Ta2WCN2 (space group No. 187) by PET-MAD-S 1.6 (machine-learned potential) → E_form -0.73 eV/atom
Mg4Ag4BiSb3 (space group No. 215) by DFT (PBEsol) → E_form -0.23 eV/atom
WSiC2 (space group P-4m2) by r2SCAN+SOC (remark: doubtful: it includes the strain energy of another functional's geometry) → E_form 0.25 eV/atom
HfMoN2 (space group No. 187) by PET-OMAD-S (machine-learned potential) → E_form -1.08 eV/atom
YGaN2 (space group No. 156) by SevenNet-l3i5 (machine-learned potential) → E_form -0.83 eV/atom
L12 ScPt3 (space group No. 221) by optB88-vdW → E_form -1.11 eV/atom; vs expt.: formation enthalpy -0.98 eV/atom
A15 Mo3Ga by DFT (r2SCAN) → E_form -0.19 eV/atom; vs expt.: formation enthalpy -66.4 kJ/mol, or -0.172 eV/atom (powder, high-temperature direct synthesis calorimetry)
calcite-type CdCO3 by MACE-MPA-0 (machine-learned potential) → E_form -1.52 eV/atom; vs expt.: formation enthalpy -750.6 kJ/mol (otavite, 298 K)
CuAg3Br4 (space group Pm-3m) by PET-OMAD-S (machine-learned potential) → E_form -0.29 eV/atom
ordered LaSb0.75P0.25 (space group No. 221) by DFT (PBE) → E_form -1.28 eV/atom
Al3P2As (space group No. 44) by DFT (PBEsol) → E_form -0.52 eV/atom
half-Heusler TiNiSn by PET-OMat-S (machine-learned potential) → E_form -0.54 eV/atom
BAl2P2As (space group No. 119) by PBE+D3 → E_form -0.29 eV/atom
CuZn2O3 (space group No. 139) by DFT (PBEsol) → E_form -1.07 eV/atom
MoB2 (space group P63/mmc) by PET-OMAD-S (machine-learned potential) → E_form -0.42 eV/atom; vs expt.: MoB2 (phase not stated): formation enthalpy -23 kcal/mol, or -0.332 eV/atom (298 K)
ZrTaC2 (space group P-6m2) by DFT (PBEsol) → E_form -0.70 eV/atom
TaW (space group No. 129) by WC (remark: doubtful: it includes the strain energy of another functional's geometry) → E_form -0.08 eV/atom
InCuS2 (space group P3m1) by BLYP → E_form -0.46 eV/atom; vs expt.: InCuS2 (I-42d): formation enthalpy -222 kJ/mol (give or take 0.034, from 902 to 1,110 K, by Knudsen-cell mass spectrometry)
brucite MgH2O2 by PBE+D3(BJ) → E_form -1.79 eV/atom; vs expt.: formation enthalpy -924.66 kJ/mol (298 K)
ordered K0.25Na0.75I (space group No. 221) by PET-OMAD-S (machine-learned potential) → E_form -1.41 eV/atom
Ti2NbCN2 (space group I4/mmm) by DFT (PBEsol) → E_form -1.45 eV/atom
ZnAl2Te4 (space group I-4) by DFT (PBEsol) → E_form -0.40 eV/atom
MgSnO2 (space group No. 115) by DFT (PBEsol) → E_form -1.67 eV/atom
gamma-MoC (space group No. 187) by DFT (r2SCAN) → E_form -0.22 eV/atom; vs expt.: formation enthalpy -0.0435 eV/atom (simple hexagonal, 298 K)
beta-cristobalite SiO2 (space group No. 122) by DFT (PBE) (remark: doubtful: it includes the strain energy of another functional's geometry) → E_form -2.77 eV/atom; vs expt.: SiO2 (α): formation enthalpy -910.7 kJ/mol (single crystal, 298.15 K, calorimetry)
Mg8Pb3Si (space group Pm-3m) by DFT (PBEsol) → E_form -0.09 eV/atom
NbWMo2 (space group Fm-3m) by DFT (PBE) → E_form -0.11 eV/atom
wurtzite MgSe (space group P63mc) by DFT (PBE) → E_form -1.26 eV/atom; vs expt.: MgSe (NaCl type (B1), Fm-3m): formation enthalpy -272 kJ/mol, or -1.41 eV/atom (298 K)
TiMoCo6 (space group P-6m2) by BLYP (remark: doubtful: it includes the strain energy of another functional's geometry) → E_form -0.10 eV/atom
wurtzite CdS (space group P63mc) by DFT (PBEsol) → E_form -0.62 eV/atom; vs expt.: formation enthalpy -149.6 kJ/mol (greenockite)
ordered Zr0.25Ti0.75N (space group No. 65) by MACE-MPA-0 (machine-learned potential) → E_form -1.72 eV/atom
CuAu-ordered In0.5Ga0.5P by DFT-LDA → E_form -0.29 eV/atom